Computed values

At the r2SCAN meta-GGA level, a (100)-oriented surface of tetragonal TiWO$_{4}$ (titanium tungsten oxide) in I$\bar{4}$m2 (film 3.9 angstroms in thickness) shows an E$_{surf}$ of 0.89 J/m2.

Experimentally, PbMoO4 (I41/a) has a volume of 14.88 Å³/atom (diffraction). According to PET-OMat-S (machine-learned potential), wulfenite (PbMoO$_{4}$) in I4$_{1}$/a has a volume of 15.5 Å^3/atom.

According to DFT-LDA, tetragonal ordered ZnS$_{0.8}$Te$_{0.2}$ in I$\bar{4}$m2 has a directional harmonic mean hole mass ⟨1/m$_{h}$*⟩⁻¹ of 0.458 m_e.

At the GGA-PBEsol level, the (010) surface of In2GaAlAs4 in Cm (8.3 Å film) shows a ⟨d$_{NN}$⟩ of 2.488 Å, a slab thickness between the outermost nuclei of 6.899 Å and a minimum distance between any two atoms of 2.426 Å.